| Compound | Space group | Case | Functional | Remark | Result | measured |
|---|---|---|---|---|---|---|
| Sn2OF2 | C2/m, no. 12 | - | rev-vdW-DF2 | - | computed E_g^dir 2.562 eV | - |
| CuSbC2O6 | R-3 | at 4.5 GPa | PBEsol | - | volume per atom 10.6 Å^3/atom | - |
| WSeTe | - | sheet | PBEsol | - | m_h* (harmonic average over directions) 0.531 mₑ | - |
| Si3CGe2 | P3m1, no. 156 | pressure: 8 GPa | PBEsol | - | density of states N(E) averaged over approximately E_F ± 0.2 eV 0.199 states/eV per atom | - |
| beta-SbO2 | - | -0.8% [001] uniaxial strain | PBEsol+D3(BJ) | - | computed E_gap 1.94 eV | unstrained SbO2 (Pna21): band gap 3.26 eV (powder, UV-vis absorption at room temperature) |
| ScZnAlO4 | R3m, no. 160 | - | PW91 | - | computed E_gap 3.34 eV | - |
| α-Zn3P2 | - | - | LAK | - | computed E_gap 0.98 eV | band gap 1.5 eV (300 K, direct) |
| PdNi2 | P-3m1 | - | r2SCAN | - | density of states N(E) averaged over approximately E_F ± 0.2 eV 1.159 states/eV per atom; mean Fermi speed 3.267 10⁵ m/s; spin polarization near E_F -73.48 %; largest single-site spin moment (m_max) 0.917 Bohr magnetons | - |
| Ruddlesden–Popper Sr3V2O7 | - | - | PET-OMAD-S (machine-learned potential) | - | volume per atom 12.1 Å^3/atom | - |
| Y3Sc4N7 | R-3m, no. 166 | ordered, space group R-3m, 14% unlike pairs | PBE | doubtful: it includes the strain energy of another functional's geometry | ΔE_f -1.78 eV per atom | - |
| GeSb2S4 | R3m, no. 160 | (0001) plane strained biaxially by +1.5% | PBE0 | doubtful: the step to a band edge, which was taken from another method's bands, may not hold here | computed E_g^dir 0.701 eV | - |
| wurtzite AlAs | - | - | PBEsol | - | C13 36.52 GPa; C33 146.8 GPa; C44 30.96 GPa; Poisson's ratio (Hill) 0.277; calculated Vickers hardness (empirical relation) 5.738 GPa; longitudinal acoustic velocity (polycrystalline average) 5.772 km/s | AlAs (F-43m): longitudinal speed of sound 5.7 km/s (approximate, derived from GaAs/AlAs superlattice line frequencies with elastic model, along growth axis, Raman folded acoustic phonons); AlAs (sphalerite, F-43m): microindentation hardness 5 GPa (50 g load); AlAs (zincblende, F-43m): Poisson's ratio 0.26 |
| Cu6InBi | Pmm2, no. 25 | (001) plane strained biaxially by +1.2% | PET-OMat-S (machine-learned potential) | - | ΔE vs. the undeformed cell 1.456 meV/atom; average in-plane stress (tensile positive) 1.242 GPa | - |
| monoclinic BaBiO3 | C2/m, no. 12 | - | r2SCAN | - | a 10.65 Å; unit cell dimension b 6.156 Å; length of lattice vector c 6.214 Å; density 7.881 g/cc; ⟨d_NN⟩ 2.261 Å; β (conventional cell) 125.3 ° | a = 6.182, b = 6.136, c = 8.663 Å (monoclinic distorted perovskite, ceramic, 300 K, X-ray powder diffraction, on the paper's own axes); BaBiO3 (orthorhombic): density 7.88 g/cm³ |
| Y3Sc2InN6 | Pm, no. 6 | shear strain of +1.8% between the [100] and [010] directions | PBEsol | - | ⟨d_NN⟩ 2.285 Å; minimum first-shell coordination distance d_min of Sc 2.235 Å; maximum first-shell bond length around scandium 2.374 Å | - |
| Ga2AlAs3 | Imm2, no. 44 | - | PBEsol | - | volume per atom 23.0 Å^3/atom | - |